DFT results

## Ba2MnNiO6 (P4/mmm), +1% uniaxial strain along [110], other dimensions held
revPBE results
net spin moment: 0.4 μ_B/atom

## orthorhombic Si4CGe3 (Amm2), uniaxial strain ε = -1.5% along [100]
DFT (PBEsol) results
unit-cell edge length a: 3.654 Å
b: 7.483 Å
length of lattice vector c: 10.60 Å
crystal density: 3.922 g cm⁻³
mean nearest-neighbour distance: 2.161 Å
min. Ge–1NN distance: 2.297 Å

## tetragonal AlGaCo2 (P4/mmm), ε_biax = +2% in the (110) plane
DFT (PBE) results
unit-cell edge length a: 2.885 Å
length of lattice vector c: 5.856 Å
crystal density: 7.314 g cm⁻³
mean nearest-neighbour distance: 2.481 Å
min. Co–1NN distance: 2.479 Å
largest Co–ligand distance in the first coordination shell: 2.543 Å

## orthorhombic SnHfO4 (Cmmm)
DFT (PBEsol) results
incompressibility: 209 GPa

## Sn5Si9 (R3m), +2.4% uniaxial strain along [11-20]
DFT (PBE) results
length of lattice vector c: 71.34 Å
crystal density: 3.861 g cm⁻³
mean nearest-neighbour distance: 2.477 Å
min. Si–1NN distance: 2.353 Å
largest Si–ligand distance in the first coordination shell: 2.632 Å
average lateral strain: -0.549 %

## tetragonal SnC3 (P-4m2), +1.6% [001] uniaxial strain, lateral dimensions fixed
r2SCAN meta-GGA results
remark: doubtful: the gap is so narrow that the bands may be crossed or inverted
calculated minimum vertical band gap: 0.662 eV

## LaLuAl2O6 (R32), +2% uniaxial strain along [0001], other dimensions held
HSE06@PBE results
calculated VBM–CBM gap: 7.2 eV

## orthorhombic calcium titanate, uniaxial strain ε = +1% along [001]
rigid-ion Morse (force field) results
mean atomic volume: 11 A^3/atom
measured: unstrained CaTiO3 (Pnma): volume 11.18 Å³/atom (298 K, diffraction)

## cubic V3O4 (Fd-3m), (001) plane strained biaxially by +2.4%, remaining dimensions unchanged
MS2 results
net spin moment: 1.0 μ_B/atom

## orthorhombic NiCoGeSi (Pmc21), uniaxial strain ε = -4.5% along [100]
DFT (PBEsol) results
mean atomic volume: 12 A^3/atom

## trigonal GaIn3Se2S2 (P3m1), ε_biax = -1.2% in the (0001) plane
DFT-LDA results
conduction-band effective mass: 0.11 m_e

## rhombohedral Ge3Hf3N8 (R-3m)
PET-OMAD-S+D3(BJ) (machine-learned potential) results
elastic stiffness constant C44: 102.8 GPa
Poisson's ratio from the Hill-averaged bulk and shear moduli: 0.263
polycrystalline P-wave velocity: 6.581 km/s
transverse wave speed c_T in a polycrystalline solid: 3.733 km/s
Debye temperature Θ_D from the average sound velocity: 549.0 K

## monoclinic SnSi2 (Cm)
r2SCAN meta-GGA results
remark: doubtful: it includes the strain energy of another functional's geometry
formation energy from the elements: 0.1 eV atom⁻¹

## Ba2HgZnO4 (P4/mmm), -2% biaxial strain in the (001) plane
DFT (PBE) results
mean atomic volume: 19 A^3/atom

## tetragonal Si5C4Ge (I-4), ε_biax = +0.5% in the (001) plane
DFT (PBE) results
elastic strain energy: 0.624 meV/atom
average in-plane stress (tensile positive): 1.623 GPa

## molybdenum(VI) oxide (MoO3), two-dimensional crystal, +0.75% in-plane biaxial strain
DFT (PBEsol) results
harmonic mean of the directional hole effective masses: 1.196 m_e
elastic strain energy: 0.614 meV/atom

## trigonal rubidium hexafluoroplatinate(IV) (Rb2PtF6) (P-3m1), applied [11-20]–[1-100] shear of +0.75%
PET-OMat-S (machine-learned potential) results
elastic strain energy: 0.035 meV/atom
shear stress τ: 0.088 GPa

## orthorhombic ReTaS2Te2 (Imm2), ε_biax = +1.5% in the (010) plane
DFT (PBE) results
N(E) within ~0.4 eV of E_F: 0.495 states/eV per atom

## tetragonal NbCoBa2O6 (P4/mmm)
DFT-LDA results
net spin moment: 0.3 μ_B/atom

## rhombohedral Ga7P6As (R3m)
DFT (PBEsol) results
formation energy from the elements: -0.4 eV atom⁻¹

## tetragonal MoWO6 (P4cc), ε_biax = -1% in the (100) plane
r2SCAN meta-GGA results
lowest ω_opt(Γ) (< 0 if imaginary): -190.9 1/cm

## CuSnO2, sheet, +0.75% biaxial strain in its plane
DFT-LDA results
remark: doubtful
workfunction: 5.4 eV

## hexagonal AgMo (P-6m2)
r2SCAN meta-GGA results
formation energy from the elements: 0.6 eV atom⁻¹

## Na4VFe3O8 (C2/m)
PBE+U results
maximum local spin moment: 4.280 μB